DFT results

When NiCoFeV (Pmmm) is calculated with DFT (PBE) (remark: doubtful), the electronic density of states near the Fermi level (within about 0.2 eV) is 0.505 states/eV per atom, the mean magnitude of the group velocity on the Fermi surface is 3.100 10⁵ m/s, the spin polarisation in the vicinity of the Fermi level is -71.33 % and the largest single-site spin moment (m_max) is 1.934 μ_B.

When L10 FeNi (P4/mmm) is calculated with DFT-LDA, the total magnetic moment per atom is 1.46 μB per atom. Experimentally, Fe0.5Ni0.5 (alloy, Fm-3m) has a saturation moment per atom of 1.65 μB (magnetisation).

When anticotunnite Cs2Se (relaxed from Pnma) is calculated with HSE06@PBE, the calculated Eg is 2.76 eV.

We ran PBE+D3(BJ) on W4S5Te3 (P3m1) (-1% uniaxial strain along [1-100]) and found that its cell volume per atom is 19.6 A^3/atom.

When Ta4C3Si (P63/mmc) is calculated with DFT (PBEsol), the electronic density of states near the Fermi level (within about 0.4 eV) is 0.370 states/eV per atom, the Hill-averaged shear modulus GH is 159.4 GPa, the polycrystalline Young's modulus (Hill) is 402.4 GPa, the C11 is 453.0 GPa, the C12 is 192.4 GPa and the C13 is 207.8 GPa.

We ran optB88-vdW on ZnAgSi (P-6m2) and found that its formation energy from the elements is 0.28 eV/atom.

We ran r2SCAN+D3(BJ) on ZrSeS (P3m1) (fixed SnSeS cell) and found that its calculated Eg is 1.03 eV. As measured, ZrSeS (P-3m1) has a band gap of 1.46 eV (single crystal, n-type, approximate).

We ran DFT (PBE) on Cu2SrB2O6 (I4/mcm) (under biaxial strain of +2% in the (100) plane) (remark: not the ground state; doubtful) and found that its largest single-site spin moment (m_max) is 0.605 μ_B, its strain energy per atom is -2.587 meV per atom and its average in-plane stress (tensile positive) is 2.806 GPa.

We ran PET-OMat-S (machine-learned potential) on Pd2PSb2Br (P2_1) and found that its B0 is 81 GPa.

When ordered Al0.5Ga0.5P (P3m1) is calculated with GFN1-xTB (tight binding), the Hill-averaged shear modulus GH is 37.84 GPa, the polycrystalline Young's modulus (Hill) is 95.91 GPa, the C11 is 123.9 GPa, the C12 is 47.25 GPa, the C13 is 32.68 GPa and the C33 is 145.4 GPa.

When cubic perovskite ZnRbF3 (Pm-3m) is calculated with HSE06@PBE, the calculated direct band gap is 7.509 eV.

When MnGeO4 (Cmmm) is calculated with MACE-MPA-0 (machine-learned potential) (remark: not the ground state; without LO-TO splitting), the highest-frequency Γ mode without LO–TO splitting is 727 cm⁻¹.

When SiGe2P4 (P21/m) is calculated with DFT (PBEsol), the ρ is 3.145 g cm⁻³, the avg. NN distance rNN is 2.288 Å, the unit cell dimension a is 9.761 Å, the lattice constant b is 3.760 Å, the unit-cell parameter c is 9.777 Å and the angle between the a and c axes of the conventional cell is 119.0 degrees.

We ran PBE+D3(BJ) on ordered PtS0.5Se1.5 (P2/m) (-4.5% strain along [010], no Poisson relaxation) (remark: doubtful: the average over energy may be far from the value at the Fermi level itself, and can even change the other way) and found that its electronic density of states near the Fermi level (within about 0.4 eV) is 0.243 states/eV per atom.

When WTa5C6 (C2/m) is calculated with optB88-vdW, the electronic density of states near the Fermi level (within about 0.4 eV) is 0.353 states/eV per atom.

When GaAlCu2O4 (P-3m1) is calculated with DFT-LDA, the calculated direct band gap is 1.890 eV.

When Fe3Rh4In (Pmmm) is calculated with MACE-MPA-0 (machine-learned potential), the B0 is 190 GPa.

We ran DFT-LDA on NbReS2Se2 (P-6m2) (+2% uniaxial strain along [1-100], other dimensions held) and found that its electronic density of states near the Fermi level (within about 0.2 eV) is 0.706 states/eV per atom.

When As2Te3 (C2/m) is calculated with PET-OMAD-S+D3(BJ) (machine-learned potential), the cell volume per atom is 25.7 A^3/atom. When it is measured, the volume is 28.35 Å³/atom (300 K, diffraction).

We ran AM05 on SnPbSeTe (P4/mmm) (+3% strain along [100], no Poisson relaxation) and found that its strain energy per atom is 6.609 meV per atom and its longitudinal stress in uniaxial tension (+) or compression (−) is 2.309 GPa.

When AlGaO3 (Cm) is calculated with DFT (r2SCAN), the ρ is 4.821 g cm⁻³, the avg. NN distance rNN is 1.824 Å, the unit cell dimension a is 12.04 Å, the lattice constant b is 2.975 Å, the unit-cell parameter c is 5.737 Å and the angle between the a and c axes of the conventional cell is 103.9 degrees.

When ordered In0.125Al0.875N (Cm) (uniaxial strain ε = +1.6% along [100]) is calculated with GLLB-SC, the calculated Eg is 4.16 eV.

We ran DFT-LDA on alpha-Zr and found that its frequency of the lowest Γ-point optical mode (negative values denote imaginary frequencies) is 52.20 cm⁻¹.

When cuprite (Cu2O) (under biaxial strain of +2.4% in the (110) plane) is calculated with DFT (PBE), the ρ is 5.912 g cm⁻³, the avg. NN distance rNN is 1.870 Å, the shortest Cu–neighbor distance in the first coordination shell is 1.868 Å, the distance from Cu to its farthest first-shell neighbor is 1.875 Å and the perpendicular strain ε⊥ along the (110) normal is -4.165 %. As measured, unstrained Cu2O (cuprite, Pn-3m) has a density of 6.1047 g/cm³ (X-ray).